Simulation summary

Task: estimate the HSE06 hybrid DFT result for Na<sub>2</sub>Mg<sub>6</sub>(CO<sub>3</sub>)<sub>7</sub> (P-3c1).
Answer: formation energy from the elements -2.1 eV/atom

When HfCo2 (Fd-3m) is measured, the formation enthalpy is -118.2 kJ/mol (298 K, direct synthesis calorimetry).
Task: estimate the r2SCAN meta-GGA result for HfCo<sub>2</sub> (P6<sub>3</sub>/mmc).
Answer: formation energy from the elements -0.3 eV/atom

Q: What does r2SCAN meta-GGA give for Fe<sub>4</sub>Be<sub>23</sub>B<sub>4</sub> (R-3m)?
A: The formation energy from the elements is -0.1 eV/atom.

Task: estimate the r2SCAN meta-GGA result for AgGaSiO<sub>5</sub> (P1).
Answer: formation energy from the elements -1.8 eV/atom

Task: estimate the r2SCAN meta-GGA result for Ba2MoSnAs4 (P-1).
Answer: formation energy from the elements -0.6 eV/atom

Task: estimate the r2SCAN meta-GGA result for IrTaO<sub>4</sub> (Cmmm).
Answer: formation energy from the elements -2.0 eV/atom

Task: estimate the r2SCAN meta-GGA result for Co<sub>3</sub>Ni (Pm-3m).
Answer: formation energy from the elements 0.0 eV/atom

Q: What does r2SCAN meta-GGA give for CdBe<sub>2</sub>O<sub>3</sub> (Pca2<sub>1</sub>)?
A: The formation energy from the elements is -2.3 eV/atom.

Q: What does r2SCAN meta-GGA give for ScGa<sub>3</sub>O<sub>3</sub> (P-31m)?
A: The formation energy from the elements is -1.8 eV/atom.

Task: estimate the r2SCAN meta-GGA result for Ti<sub>4</sub>GaB<sub>7</sub> (Cmmm) (no spin).
Answer: formation energy from the elements -1.0 eV/atom

Task: estimate the r2SCAN+rVV10 result for HfZrSnO6 (P2_1/c).
Answer: formation energy from the elements -3.2 eV/atom

Task: estimate the r2SCAN+rVV10 result for Ag<sub>4</sub>TiTe<sub>4</sub> (Ama2).
Answer: formation energy from the elements -0.3 eV/atom

Task: estimate the r2SCAN meta-GGA result for Hf<sub>7</sub>VPd<sub>8</sub>InSn<sub>7</sub> (F-43m).
Answer: formation energy from the elements -0.7 eV/atom

Task: estimate the r2SCAN+rVV10 result for TiMn<sub>3</sub>RuP<sub>4</sub> (P2<sub>1</sub>/m).
Answer: formation energy from the elements -0.7 eV/atom

Task: estimate the r2SCAN+rVV10 result for Cu<sub>2</sub>Se<sub>3</sub> (Pmn2<sub>1</sub>).
Answer: formation energy from the elements -0.1 eV/atom

Task: estimate the r2SCAN+rVV10 result for Ba2Ca3O5 (C2/m).
Answer: formation energy from the elements -3.1 eV/atom

Q: What does r2SCAN meta-GGA give for CuMn2AlTe4 (I-42m)?
A: The formation energy from the elements is -0.5 eV/atom.

Task: estimate the r2SCAN meta-GGA result for Sc5Co2Pd4Sn2Sb3 (I-4m2).
Answer: formation energy from the elements -0.9 eV/atom

Q: What does DFT (PBEsol) give for Co<sub>2</sub>Pd<sub>2</sub>Te (Fdd2)?
A: The formation energy from the elements is 0.1 eV/atom.

Task: estimate the r2SCAN+rVV10 result for zinc-blende GaBi (F-43m) (no spin).
Answer: formation energy from the elements 0.0 eV/atom

Q: What does r2SCAN meta-GGA give for ZnMo6N6 (Fm-3m)?
A: The formation energy from the elements is -0.3 eV/atom.

Task: estimate the r2SCAN+rVV10 result for PbTiO<sub>4</sub> (C2/c).
Answer: formation energy from the elements -2.1 eV/atom

Task: estimate the r2SCAN+U result for Ni<sub>2</sub>Al<sub>2</sub>O<sub>5</sub> (P-1).
Answer: formation energy from the elements -2.4 eV/atom

Q: What does r2SCAN meta-GGA give for Sr<sub>2</sub>GeO<sub>4</sub> (I4/mmm)?
A: The formation energy from the elements is -2.7 eV/atom.

Q: What does r2SCAN meta-GGA give for Ca<sub>2</sub>Ag<sub>2</sub>SiO<sub>5</sub> (P4/nbm)?
A: The formation energy from the elements is -2.1 eV/atom.

Task: estimate the DFT (PBEsol) result for Sr<sub>3</sub>Fe<sub>4</sub>O<sub>9</sub> (Pm).
Answer: formation energy from the elements -1.8 eV/atom

Task: estimate the r2SCAN+U result for ScNbO<sub>4</sub> (Pnc2).
Answer: formation energy from the elements -3.4 eV/atom

Experimentally, Bi2O3 (P21/c) has a formation enthalpy of -573.9 kJ/mol.
Q: What does r2SCAN meta-GGA give for Bi2O3 (C2/c)?
A: The formation energy from the elements is -1.2 eV/atom.

In experiments on HfO2 (phase not stated), the formation enthalpy is -1113 kJ/mol (298 K).
Q: What does r2SCAN+rVV10 give for HfO<sub>2</sub> (P2<sub>1</sub>/m)?
A: The formation energy from the elements is -3.8 eV/atom.

Q: What does r2SCAN meta-GGA give for BaCo<sub>2</sub>SnN<sub>2</sub> (P-1)?
A: The formation energy from the elements is -0.3 eV/atom.

Q: What does r2SCAN+rVV10 give for CdInBiTe (Cmmm)?
A: The formation energy from the elements is -0.2 eV/atom.

Q: What does r2SCAN meta-GGA give for SrIn<sub>2</sub>WTe<sub>6</sub> (P1)?
A: The formation energy from the elements is -0.6 eV/atom.